{"compound": "zinc-blende GaN", "space_group": "F-43m", "system": "+0.75% uniaxial strain along [111]", "method": "r2SCAN meta-GGA", "calculated Eg (direct) [eV]": 2.069, "experimental value": "unstrained GaN (sphalerite, F-43m): band gap 3.27 eV"}
{"compound": "Pb₄MgTeS₃Se", "space_group": "Cm, no. 8", "method": "PET-OMAD-S (machine-learned potential)", "shear modulus (VRH average) [GPa]": 22.34, "isotropic Young's modulus in the Voigt–Reuss–Hill (VRH) scheme [GPa]": 57.75, "ω_max(Γ) of the simulation cell [cm^-1]": 218.4, "ΔH_mix relative to MgPb₄S₄Se (C2/m) and MgPb₄Te₄Se (C2/m) [meV/atom]": 22.16, "VRH Poisson's ratio": 0.292, "vL (polycrystal) [km/s]": 3.223}
{"compound": "GaZnPdRu", "space_group": "Pmmm, no. 47", "method": "BEEF-vdW", "lowest zone-centre optic mode frequency (negative when imaginary) [cm^-1]": 95.21}
{"compound": "RuSi2", "space_group": "P4/mmm", "method": "SevenNet-l3i5 (machine-learned potential)", "ΔHf [eV per atom]": -0.42, "experimental value": "RuSi2 (phase not stated): formation enthalpy -16 kcal/mol (298 K)"}
{"compound": "Zr8LiPdAg2", "space_group": "I4/mmm", "system": "+4.5% shear strain between [100] and [001]", "method": "GGA-PBEsol", "calculated energy gap [eV]": 0.00}
{"compound": "PdPt₂Co", "space_group": "P1̄, no. 2", "method": "r2SCAN meta-GGA", "magnetic moment per atom [μ_B/atom]": 0.77}
{"compound": "PbThRbCsS₄", "space_group": "P2/m, no. 10", "method": "mBEEF", "mean atomic volume [A^3/atom]": 31.6}
{"compound": "Pd₃NiNb₄Ta₄", "space_group": "I4mm, no. 107", "method": "GGA-PBEsol", "remark": "doubtful: the k-mesh, or the interpolation on it, may be too coarse", "ω_max(Γ) of the simulation cell [cm^-1]": 251.9}
{"compound": "In₂B₃As₃Sb₂", "space_group": "Imm2, no. 44", "system": "at a pressure of 16 GPa", "method": "GGA-PBEsol", "remark": "doubtful: the k-mesh, or the interpolation on it, may be too coarse", "lowest zone-centre optic mode frequency (negative when imaginary) [cm^-1]": -67.69}
{"compound": "Sc₂SiGeS₆", "space_group": "R3, no. 146", "method": "HSE06+D3(BJ)", "mean atomic volume [A^3/atom]": 20.4}
{"compound": "In₂ZnCu₂Se₅", "space_group": "Cm, no. 8", "method": "r2SCAN meta-GGA", "ω_max(Γ) of the simulation cell [cm^-1]": 232.1}
{"compound": "Al₃In₂N₅", "space_group": "R3m, no. 160", "method": "GGA-PBEsol", "calculated Eg (direct) [eV]": 0.962}
{"compound": "Al₂ZrHf", "space_group": "Amm2, no. 38", "method": "PET-OMAD-S (machine-learned potential)", "ΔHf [eV per atom]": -0.43}
{"compound": "stannite SnCoAg₂S₄", "method": "PBEsol+SOC", "magnetic moment per atom [μ_B/atom]": 0.00}
{"compound": "Ba₂SiGeO₆", "space_group": "Fm3̄m, no. 225", "method": "GGA-PBEsol", "remark": "without LO-TO splitting", "highest phonon wavenumber at q = 0 (without LO–TO splitting) [cm^-1]": 678}
{"compound": "Zn₃AgY₃Si₂", "space_group": "P6̄2m, no. 189", "method": "SCAN+rVV10", "remark": "doubtful: it includes the strain energy of another functional's geometry", "ΔHf [eV per atom]": -0.65}
{"compound": "ZnMg₅Te₆", "space_group": "P3̄1m, no. 162", "system": "+2% uniaxial deformation along [0001]", "method": "r2SCAN meta-GGA", "mean atomic volume [A^3/atom]": 26.2}
{"compound": "Al₃NiPtIr", "space_group": "P4mm, no. 99", "method": "M06-SX", "N(E) within ~0.2 eV of EF [states/eV per atom]": 0.183}
{"compound": "ZrNi4Zn", "space_group": "F-43m", "method": "GGA-PBEsol", "dimensionless electron–phonon coupling λel-ph": 0.228, "mean free path le of conduction electrons at 300 K [nm]": 5.316}
{"compound": "Co₄V₄SiGe₃", "space_group": "P4̄3m, no. 215", "method": "HSE06 hybrid DFT", "calculated energy gap [eV]": 1.58}
{"compound": "zinc sulfide (ZnS)", "space_group": "P3m1, no. 156", "system": "-1.5% biaxial strain in (101̄0), no Poisson relaxation", "method": "Stillinger-Weber (force field)", "lowest zone-centre optic mode frequency (negative when imaginary) [cm^-1]": 37.13}
{"compound": "TaNbSSe3", "space_group": "P3m1", "method": "HSE06+D3(BJ)", "single-crystal elastic constant C33 [GPa]": 83.73, "single-crystal elastic constant C44 [GPa]": 10.76, "VRH Poisson's ratio": 0.284}
{"compound": "AgAu₅", "space_group": "P6̄2m, no. 189", "system": "sheared by +1.5% between the [0001] and [112̄0] axes", "method": "EAM (force field)", "lowest zone-centre optic mode frequency (negative when imaginary) [cm^-1]": 50.81}
{"compound": "AlAg₄Ti", "space_group": "Cmmm, no. 65", "method": "r2SCAN meta-GGA", "remark": "without LO-TO splitting", "highest phonon wavenumber at q = 0 (without LO–TO splitting) [cm^-1]": 244}
{"compound": "Pt₃Nb", "space_group": "Pm3̄m, no. 221", "method": "DFT-LDA", "compression modulus [GPa]": 292}
{"compound": "NbTi₅CN₅", "space_group": "P3m1, no. 156", "method": "SevenNet-0 (machine-learned potential)", "lowest zone-centre optic mode frequency (negative when imaginary) [cm^-1]": 92.59}
{"compound": "RuW₄Ta", "space_group": "P3̄m1, no. 164", "method": "rMS-RPBEl", "ΔHf [eV per atom]": 0.00}
{"compound": "Fe₃SnGe₂", "space_group": "P6/mmm, no. 191", "method": "r2SCAN meta-GGA", "unit cell dimension a [Å]": 5.191, "unit-cell parameter c [Å]": 4.047, "density ρ [g cm⁻³]": 7.586, "mean nearest-neighbor separation [Å]": 2.531, "d_min(Fe–first shell) [Å]": 2.518, "distance from Fe to its farthest first-shell neighbor [Å]": 2.596}
{"compound": "BiLaO₂Se", "space_group": "I4mm, no. 107", "method": "GGA-PBEsol", "compression modulus [GPa]": 77}
{"compound": "La2AuCu", "space_group": "Pm", "method": "GGA-PBEsol", "resistivity ρ at 300 K [μΩ-cm]": 65.8}
{"compound": "Ba2Se3", "space_group": "Cmc21", "method": "r2SCAN meta-GGA", "mean atomic volume [A^3/atom]": 33.5}
{"compound": "platinum monoboride (PtB)", "space_group": "P4/nmm, no. 129", "method": "HSEsol", "mean atomic volume [A^3/atom]": 11.2, "experimental value": "PtB (P63/mmc): volume 9.91 Å³/atom (diffraction)"}